Simulation summary

[r²SCAN] thorium carbide (ThC4) (#12): net spin moment = 0.0 μ_B/atom
[HSE06] P4S3 (#160): computed bandgap energy = 3.2 eV
[HSE06] Sc2SeS2 (#12): computed direct band gap = 2.02 eV, crystallographic density D_x = 3.48 g/cc, energy relative to the most stable decomposition products = 5 meV per atom
[HSE06] strontium tin telluride (Sr13Sn5Te18) (#8): computed direct band gap = 1.46 eV
[r²SCAN] CaCu5-type LaNi5 (#191): average volume per atom = 14 Å^3/atom [experiment: volume = 14.42 Å³/atom (diffraction)]
[r2SCAN+rVV10] InGa3AsP3 (Amm2): average volume per atom = 22 Å^3/atom
[r²SCAN] manganese platinum germanide (MnPtGe) (#189): average volume per atom = 16 Å^3/atom
[r²SCAN] yttrium iridium phosphide (YIrP) (#187): average volume per atom = 19 Å^3/atom
[r2SCAN, of the electrons alone] LiI3·2H2O (#1): Δn = 0.897, refractive index = 2.053
[r²SCAN] cesium bismuth oxide (CsBiO2) (#15): formation energy from the elements = -1.5 eV per atom
[r²SCAN] titanium sulfide (TiS3) (#11): net spin moment = 0.0 μ_B/atom
[r2SCAN+rVV10] CsBi2ClF6 (Cmcm): computed bandgap energy = 5.1 eV
[r²SCAN] NASICON-type RbSn2(PO4)3: net spin moment = 0.0 μ_B/atom
[r2SCAN+rVV10] BeICl (#46): net spin moment = 0.0 μ_B/atom
[r²SCAN] PtTeSe (#164): phonon-limited resistivity along the most conductive direction at 300 K = 96.64 uOhm cm, ratio of the largest to the smallest principal resistivity = 1.58, phonon-limited resistivity at 77 K from the Ziman formula (r2SCAN) = 19.86 uOhm cm, phonon-limited temperature coefficient of resistivity α (r2SCAN, 300 K) = 0.35 % per K, electron transport lifetime τ_tr at 300 K (Drude model, r2SCAN) = 15.9 fs, plasma energy ħω_p (r2SCAN) = 1.67 eV
[r²SCAN] potassium copper manganese sulfide (KCuMnS2) (#119): electron DOS mass = 0.96 m_e, minimum directional electron effective mass = 0.73 m_e, m*_e along the heaviest axis = 1.72 m_e, energy separation to the next conduction band at the CBM = 0.24 eV, DOS effective mass m_d* for holes = 3.14 m_e, lowest hole effective mass in any crystal direction = 0.94 m_e
[r2SCAN, Reuss's bound at 300 K] ε-Ag3Sn (#59): B_R (300 K, r2SCAN) = 78.6 GPa
[r²SCAN] Zr5Bi3Se (P63/mcm): average volume per atom = 23 Å^3/atom
[r2SCAN+rVV10, for the best-conducting or the mean polarisation] intermetallic KCdSn (#194) (remark: above a zero of ε1 at 1.75 eV that is too damped to count): lowest plasmon energy for the most conductive or the average polarisation = 9.91 eV
[r2SCAN+rVV10 with independent particles and r2SCAN+rVV10's gap] cesium palladium platinum selenide (CsPdPtSe3) (#12), gap: own, wavelength: 589, thickness: 500: high-frequency dielectric constant ε_∞ in the independent-particle approximation = 9.93
[r²SCAN] intermetallic ScZrTcZn (#216): crystallographic density D_x = 6.99 g/cc, energy relative to the most stable decomposition products = 65 meV per atom, cohesive energy of the solid = 4.71 eV per atom, D(E_F) = 0.59 per eV per atom
[r²SCAN] Li5VSi2O9 (#1): crystallographic density D_x = 2.59 g/cc, energy relative to the most stable decomposition products = 72 meV per atom, cohesive energy of the solid = 5.42 eV per atom
[r2SCAN+rVV10] GeBr2 (P-3): average volume per atom = 30 Å^3/atom [experiment: GeBr2 (P21/c): volume = 30.49 Å³/atom (diffraction)]
[HSE06] radium magnesium fluoride (Ra2MgF6) (#139): computed direct band gap = 8.54 eV